Simulation summary

[rev-vdW-DF2] distrontium nitride (space group R-3m, rhombohedral): E_exf = 55.8 meV/Å^2, isolated-layer ionization energy IE (work function if metallic) = 3.47 eV, total magnetic moment per area of an isolated single layer = 0 μB per nm², calculated band gap increase from bulk to freestanding monolayer = 0.00 eV, vacuum level difference across the freestanding monolayer = 0.00 eV
[DFT-r2SCAN] MnFeP2 (space group Pmc21): formation energy per atom = -0.50 eV per atom
[r2SCAN+D4] PoSe2 (space group C2/m, monoclinic): D_calc = 6.84 g cm⁻³, signed distance to the hull of all other phases (positive above) = -24 meV atom⁻¹
[DFT-r2SCAN] Mg4Pd3Bi (space group R-3m, rhombohedral): Pd d bandwidth Wd (middle 80% of filled states) = 2.40 eV
[DFT-r2SCAN] Ta2BS2 (space group P-3m1, trigonal): formation energy per atom = -1.06 eV per atom
[DFT-r2SCAN] AgCuF4 (space group P-1, triclinic): magnetic moment per atom = 0.00 μB/atom
[r2SCAN+D4] P2H4Cl2 (space group C2/m): magnetic moment per atom = 0.00 μB/atom
[DFT-r2SCAN] Hg4FeSe5 (space group Cm, monoclinic): formation energy per atom = -0.24 eV per atom
[DFT-HSE06] silver(I) selenide (space group P4_2/m, tetragonal): calculated Eg^dir = 2.14 eV; vs experimental value: Ag2Se (P212121): band gap = 0.2 eV (polycrystal)
[DFT-r2SCAN] UHf4N5 (space group I4/m, tetragonal): maximum local moment m_max = 1.03 μ_B, μ0M = 0.00 T, Fermi-level spin polarization magnitude = 0.0 %, energy by which FM order is favored over the best competing order = -13 meV per magnetic atom
[DFT-PBE] Zr2Co4AlSn (space group P4/mmm): magnetic moment per atom = 0.38 μB/atom
[r2SCANh] Hf2SnO6 (space group P21/c): cell volume per atom = 11.6 Å3/atom